compound, space group, case, method, remark, result, experiment
triclinic TiZrMn4Se8, P-1, -, PET-OMat-S (machine-learned potential), -, polycrystalline transverse sound velocity 2.283 km/s; ΘD (elastic) 271.6 K, -
IrRh2In4, -, "(10-11) film, about 8 Å thick (on the ordered crystal's own axes)", PBEsol, -, WF 4.2 eV, -
orthorhombic Bi2OS2, Cmc21, -, r2SCAN, -, median energy of optical excitations 4.100 eV, -
AgIr2Mg3, -, "(110)-oriented slab, approximately 11 Å thick, indexed in the unit cell of the ordered structure", BEEF-vdW, -, WF 4.5 eV, -
monoclinic ordered CdS0.6Se0.4, C2, "neutral Se(S) (site 2 of 2), 30-atom simulation cell, with respect to the elemental phases", HSE06, -, energy of formation 0.1 eV, -
tetragonal FeVTa2 (110) surface, P4/mmm, 6.5 Å slab, PBEsol, -, average distance from each atom to its closest neighbor 2.582 Å; slab thickness d between the centres of the outermost atoms 4.304 Å; separation of the closest pair of atoms 2.468 Å, -
tetragonal Pt14FeTa, P4/mmm, "neutral O(i), cell size N_atoms = 32", PBEsol, -, maximum displacement of a host atom from its unrelaxed position 0.348 Å, -
CoKCl3, -, "(10-10)-oriented slab, approximately 12 Å thick, indexed in the unit cell of the ordered structure", r2SCAN, -, calculated E_gap 1.3 eV, -
GdNbO4, C2/c, "Na substituting for Nb, 1 in 4", PBEsol, -, calculated maximum bandgap in the neighbourhood of the Fermi energy 2.137 eV; calculated energy of the lowest unoccupied state relative to the highest occupied state 0.000 eV, "undoped GdNbO4 (monoclinic fergusonite, C2/c): band gap = 4.93 eV (powder, UV-vis diffuse reflectance)"
rhombohedral LuOBr (lutetium oxybromide), R-3m, "2D sheet, 1L", MS0, -, "calculated direct gap Eg,dir 4.664 eV", -
tetragonal Cs5HF4 (110) surface, I4/m, 20.1 Å slab, r2SCAN+D3(BJ)-ATM+SOC, -, ionization potential (IP) 3.1 eV, -
BeCdZn2S4, R3m, "neutral Zn-on-Be antisite, 32-atom cell, from the pure elements", HSE06, doubtful: it includes the strain energy of another functional's geometry, energy of formation 0.0 eV, -